cubic perovskite barium titanium oxide / DFT (r2SCAN) / average volume per atom 12.8 Å³/atom [measured: volume = 12.86 Å³/atom (diffraction)]
Ag-Li compound Ag5Li3 (space group No. 123) / WC / N(E) within ~0.2 eV of E_F 0.342 states/eV per atom
Al3In2N3P2 (space group No. 160), +1.5% uniaxial deformation along [0001] / DFT (r2SCAN) / a 3.501 angstrom / c-axis length 45.40 angstrom / calculated density 4.286 g/cm3 / average nearest-neighbor distance 2.080 angstrom / shortest bond length from N to its first coordination sphere 1.901 angstrom / longest N bond length in the first coordination shell 2.174 angstrom
CV2 (space group P-3m1), -2.4% uniaxial strain along [0001] / DFT (r2SCAN) / N(E) within ~0.2 eV of E_F 0.438 states/eV per atom / mean Fermi speed 2.405 10⁵ m/s / E_strained − E_unstrained 9.120 meV atom⁻¹ / uniaxial stress (tension positive) -11.43 GPa
C16H4F10N4 (space group No. 2), at p = 2 GPa / r2SCAN+D3(BJ) / a 4.665 angstrom / b lattice parameter 6.835 angstrom / c-axis length 10.30 angstrom / calculated density 2.251 g/cm3 / average nearest-neighbor distance 1.279 angstrom / shortest bond length from H to its first coordination sphere 1.078 angstrom [measured: C16H4F10N4 (P-1): a = 4.881, b = 7.116, c = 10.683 Å (single crystal, 100 K, single-crystal X-ray diffraction, on the paper's own axes)]
Ag-Ni-Cu compound AgNi3Cu2 (space group No. 164), with the lattice vectors of CoNi3Cu2 / DFT (PBEsol) / elastic stiffness coefficient c13 183.7 GPa / elastic stiffness coefficient c33 469.2 GPa / elastic stiffness coefficient c44 74.33 GPa / maximum local spin moment 0.169 μ_B / Voigt-Reuss-Hill Poisson ratio ν_VRH 0.350 / v_L (polycrystal) 6.197 km s⁻¹
SiCoGe (space group No. 62) / DFT (PBEsol) / ΔH_f -0.19 eV/atom
BaTiSe3 (barium titanium selenide) (space group No. 156) / DFT (PBEsol) / lowest ω_opt(Γ) (< 0 if imaginary) 77.85 cm^-1
Ta-Mn-Ru compound Ta2MnRu (space group No. 123) / PBEsol+SOC / net magnetic moment μ 0.04 μ_B/atom
SO4 (space group C2/c) / rVV10 (remark: doubtful) / b lattice parameter 4.281 angstrom / c-axis length 8.828 angstrom
HAlSeO5 (space group No. 15) / MACE-MPA-0 (machine-learned potential) / lowest ω_opt(Γ) (< 0 if imaginary) 68.69 cm^-1
Heusler SnFe2Ti / HSEsol / calculated lowest direct band-gap energy E_dir 1.520 eV